{"compound": "hexagonal Na3P", "space_group": "P63/mmc", "method": "DFT (PBEsol)", "atomic volume [Å³/atom]": 23.1, "experimental value": "volume 23.32 Å³/atom (165 K, diffraction)"}
{"compound": "La2ScAlO6 (lanthanum scandium aluminum oxide)", "space_group": "P4/mmm, tetragonal", "method": "MACE-MPA-0 (machine-learned potential)", "atomic volume [Å³/atom]": 12.3}
{"compound": "Ga-Al compound GaAl6", "space_group": "C2/m, monoclinic", "method": "PET-OMat-S (machine-learned potential)", "atomic volume [Å³/atom]": 16.7}
{"compound": "In2ZnGeO6", "space_group": "P-6m2, hexagonal", "method": "MACE-MPA-0 (machine-learned potential)", "atomic volume [Å³/atom]": 12.5}
{"compound": "CdHgSTe", "space_group": "P3m1, trigonal", "system": "uniaxially strained by -0.75% along [11-20]", "method": "DFT (PBEsol)", "atomic volume [Å³/atom]": 29.5}
{"compound": "trigonal Te", "system": "uniaxially strained by -1% along [1-100]", "method": "PBEsol+D3(BJ)", "atomic volume [Å³/atom]": 30.8, "experimental value": "unstrained Te (P3121): volume 33.99 Å³/atom (diffraction)"}
{"compound": "Ru-Ir-Ni-Al compound RuIrNiAl", "space_group": "R3m, rhombohedral", "method": "optB88-vdW", "atomic volume [Å³/atom]": 13.7}
{"compound": "hexagonal NiMg2", "system": "5 GPa", "method": "EAM (force field)", "remark": "doubtful: it relaxed to a cell whose proportions differ from the given one's by over 8%", "atomic volume [Å³/atom]": 17.9, "experimental value": "NiMg2 (P6222) at ambient pressure: volume 17.25 Å³/atom (diffraction)"}